Computed values

crystal	space group	system	theory	remark	result	experiment
Hg7Se5Te2	R3m	-	mBEEF	-	computed energy band gap 0.00 eV	-
Mg2Al2Se5	P-3m1	+3% shear strain between [1-100] and [0001]	PBE0	-	computed minimum direct band gap 2.869 eV	-
Ru12Al2Ge	I4/m	-	GGA-PBEsol	-	heat of formation -0.03 eV per atom	-
NbRuCu4	F-43m	-	PET-OMat-S (machine-learned potential)	-	bulk modulus B 184 GPa	-
Cu2HgSnSSe3	Cm	-0.5% uniaxial strain along [001]	PET-OMat-S+D3(BJ) (machine-learned potential)	-	V/N 23.5 A^3/atom	-
NbMoCo	Cm	at 2.5 GPa	r²SCAN	-	V/N 14.5 A^3/atom	-
Hf3GeO8	I-42m	on the lattice of Hf3SiO8	HSE	-	computed energy band gap 6.45 eV	-
montroydite (HgO)	Pnma	+0.75% uniaxial strain along [100]	r2SCAN+rVV10	-	V/N 16.1 A^3/atom	unstrained HgO (Pnma): volume 16.07 Å³/atom (diffraction)
Co3AuNi4	Cm	-	EAM (force field)	-	V/N 11.8 A^3/atom	-
C8O4Te2	Pnnm	-	GGA-PBEsol	-	hole conductivity effective mass (directional harmonic mean) 0.604 m₀	-
Ba3Mn2FeO9	P3m1	-0.75% biaxial strain in the (0001) plane	GGA-PBEsol	-	near-Fermi-level density of states (DOS, window half-width ≈ 0.4 eV) 0.399 states/eV per atom; electron spin polarization in an energy window around E_F 34.81 %; largest atomic spin magnetic moment 2.972 μB; E_strain 1.516 meV per atom; ⟨σ_∥⟩ (tension positive) -2.604 GPa	-
Ta6PdPt	Pm-3	-	GGA-PBEsol	-	heat of formation -0.30 eV per atom	-
TiCu2Al4	R-3m	-	MACE-MPA-0 (machine-learned potential)	-	heat of formation -0.24 eV per atom	-
Rh3Co	Pm-3m	-	LDA	-	magnetic moment 0.00 μ_B/atom	-
phenacite-type zinc orthogermanate	-	-1% uniaxial strain along [0001]	r²SCAN	-	computed minimum direct band gap 2.738 eV	unstrained Zn2GeO4 (R-3): band gap 4.68 eV
Ag7Ga2	P-3m1	+2% uniaxial strain along [0001]	HSE	-	computed energy band gap 0.00 eV	-
Hf2VNi3	R-3m	-	GGA-PBEsol	-	near-Fermi-level density of states (DOS, window half-width ≈ 0.2 eV) 1.162 states/eV per atom	-
Sb2Te3	Fmm2	-	r2SCAN+D3(BJ)	-	heat of formation -0.11 eV per atom	Sb2Te3 (R-3m): formation enthalpy -59.05 kJ/mol (powder, 298 K, EMF with glycerol electrolyte)
Ti2IrPtNi2Ga2	P-4m2	-	HSE	-	near-Fermi-level density of states (DOS, window half-width ≈ 0.2 eV) 0.561 states/eV per atom	-
SrPb2SnTe3S	Pm	-	LDA	doubtful: it includes the strain energy of another functional's geometry	heat of formation -0.76 eV per atom	-
ScInS2	R-3m	-	HSE	doubtful: it includes the strain energy of another functional's geometry	heat of formation -1.44 eV per atom	-
K5PtCuO2	P4/mmm	-	r²SCAN	-	bulk modulus B 24 GPa	-
orthopyroxene magnesium metagermanate	-	-2.25% biaxial strain in the (001) plane, other dimensions held	r²SCAN	-	electron band mass 0.40 m₀	-
CaH2 (calcium dihydride)	Fm-3m	-0.5% biaxial strain in the (001) plane	r²SCAN	-	computed energy band gap 0.54 eV	-
Y3Mn4Ge4	Immm	-	PET-OMat-S (machine-learned potential)	without LO-TO splitting	highest-frequency Γ mode without LO–TO splitting 254 cm⁻¹	-
CS2 (carbon disulphide)	Cmce	-1.6% biaxial strain in the (001) plane	PET-OMat-S+D3(BJ) (machine-learned potential)	-	V/N 25.5 A^3/atom	-
BaGe3S4	Cmmm	-	rMGGAC	-	computed energy band gap 0.59 eV	-
ordered Sc2P0.5As0.5Bi	Imma	C2/m order with 62% unlike pairs	LDA	-	near-Fermi-level density of states (DOS, window half-width ≈ 0.4 eV) 0.264 states/eV per atom	-
ordered Zr0.75Ti0.25Se2	P-43m	-	GGA-PBEsol	-	lowest optical phonon frequency at Γ (imaginary shown as negative) -41.17 cm⁻¹	-
ordered AgIn0.5Ga0.5S2	I-42m	-	HSE	-	computed energy band gap 1.58 eV	-
Zr4TiTaN6	Amm2	-	r²SCAN	-	V/N 11.4 A^3/atom	-
AuAlTi2O6	P4/mmm	at 9 GPa	OFR2	doubtful: the average over energy may be far from the value at the Fermi level itself, and can even change the other way	near-Fermi-level density of states (DOS, window half-width ≈ 0.2 eV) 0.206 states/eV per atom	-